First-principles data

DFT-PBEsol predicts that NaTaS3 [R3c, rhombohedral] has a theoretical density of 4.805 g/cc, an average nearest-neighbor distance ⟨d_NN⟩ of 2.407 Å, an a-axis lattice constant of 6.629 Å, a cell length c of 16.35 Å and an average nearest-neighbor distance at the 2-coordinate S site of 2.434 Å.
rev-vdW-DF2 gives GeSb4Se4 [P-3m1, trigonal] a theoretical density of 5.980 g/cc, an average nearest-neighbor distance ⟨d_NN⟩ of 2.852 Å, an a-axis lattice constant of 4.121 Å, a cell length c of 16.53 Å and an average distance from the Se site to its first coordination shell of 2.900 Å.
DFT-PBE predicts that SrCd3O4 [Pm-3m, cubic] has a theoretical density of 6.986 g/cc, an average nearest-neighbor distance ⟨d_NN⟩ of 2.440 Å, an a-axis lattice constant of 4.880 Å and an average nearest-neighbor distance at the 6-coordinate Cd site of 2.440 Å.
DFT-PBEsol gives PtCuOSe [R3m, rhombohedral] a theoretical density of 10.45 g/cc, an average nearest-neighbor distance ⟨d_NN⟩ of 2.074 Å, an a-axis lattice constant of 3.050 Å, a cell length c of 20.93 Å and an average nearest-neighbor distance at the 6-coordinate Cu site of 2.230 Å.
DFT-PBEsol gives vacancy-ordered double perovskite cesium hexachloroplatinate(IV) a theoretical density of 4.240 g/cc, an average nearest-neighbor distance ⟨d_NN⟩ of 2.610 Å, an a-axis lattice constant of 10.18 Å and an average nearest-neighbor distance at the 6-coordinate Pt site of 2.325 Å. In the lab, Cs2PtCl6 (Fm-3m) shows a density of 4.197 g/cm³ and a = 10.19 Å (powder).
DFT-PBEsol predicts that TiMo2NbCo8 [P3m1] has a theoretical density of 9.448 g/cc, an average nearest-neighbor distance ⟨d_NN⟩ of 2.434 Å, an a-axis lattice constant of 4.646 Å, a cell length c of 7.561 Å and an average nearest-neighbor distance at the 16-coordinate Mo site of 2.750 Å.
DFT-PBE predicts that zinc-blende silver monoiodide ((001) biaxial strain, ε = -3%) has a theoretical density of 5.441 g/cc, an average nearest-neighbor distance ⟨d_NN⟩ of 2.859 Å, a d_min(I–first shell) of 2.859 Å, a d_max from I to its first coordination shell of 2.859 Å and a strain perpendicular to the (001) plane of 4.607 %. When unstrained AgI (miersite, cubic, F-43m) is measured, the density is 5.69 g/cm³ (298 K, X-ray cell volume).
DFT-PBEsol gives cubic perovskite strontium titanium trioxide (ε_[110] = -2%, uniaxial) a theoretical density of 5.224 g/cc, an average nearest-neighbor distance ⟨d_NN⟩ of 2.089 Å, a d_min(O–first shell) of 1.932 Å, a d_max from O to its first coordination shell of 1.954 Å and a mean transverse normal strain of 0.506 %. Measurements on unstrained SrTiO3 (perovskite, Pm-3m) find a density of 5.12 g/cm³ (from unit-cell volume).